Simulation summary

We ran r2SCAN+U on NiCaH3BP2O10 [#15] and found that its formation energy per atom is -2.2 eV per atom.
When NaNpO5C [#31] is calculated with DFT (r2SCAN), the formation energy per atom is -2.5 eV per atom. When NaNpO5C (Pmn21) is measured, the formation enthalpy is -1886 kJ/mol (298.15 K, solution calorimetry in 1.00 M HCl).
When SnAg2Te2S [#36] is calculated with r2SCAN+rVV10, the formation energy per atom is -0.2 eV per atom.
When TiV3O8 [Cc] is calculated with r2SCAN+U, the formation energy per atom is -2.7 eV per atom.
We ran r2SCAN+rVV10 on Ag2GaAlSe4 [I-4] and found that its formation energy per atom is -0.6 eV per atom.
We ran r2SCAN+U on TaMnSr2O6 [#14] and found that its formation energy per atom is -3.1 eV per atom.
We ran r2SCAN+U on Sr2MoO4 [Immm] and found that its formation energy per atom is -2.8 eV per atom.
When GaAlSbAs [R3m] is calculated with r2SCAN+rVV10, the formation energy per atom is -0.3 eV per atom.
When NaGe2N3 [#36] is calculated with DFT (r2SCAN), the formation energy per atom is -0.3 eV per atom.
When ZrGe2O6 [#162] is calculated with DFT (r2SCAN), the formation energy per atom is -2.4 eV per atom.
We ran DFT (r2SCAN) on B2 AlIr [#221] and found that its formation energy per atom is -1.0 eV per atom. Measurements on AlIr (Pm-3m) find a formation enthalpy of -185 kJ/mol, or -0.961 eV per atom (give or take 0.018, by direct synthesis calorimetry).
We ran DFT (r2SCAN) on BiGaSeO6 [P-31c] and found that its formation energy per atom is -1.2 eV per atom.
We ran r2SCAN+rVV10 on orthorhombic SiAs2 and found that its formation energy per atom is -0.1 eV per atom. When it is measured, the formation enthalpy is -11.1 kJ/mol (298 K, direct synthesis drop calorimetry).
When Ta2MnO6 [#60] is calculated with r2SCAN+U, the formation energy per atom is -3.0 eV per atom.
When AlBa2LiS4 [#11] is calculated with r2SCAN+rVV10, the formation energy per atom is -2.0 eV per atom.
When Y2GeMoO8 [I-4] is calculated with DFT (r2SCAN), the formation energy per atom is -2.9 eV per atom.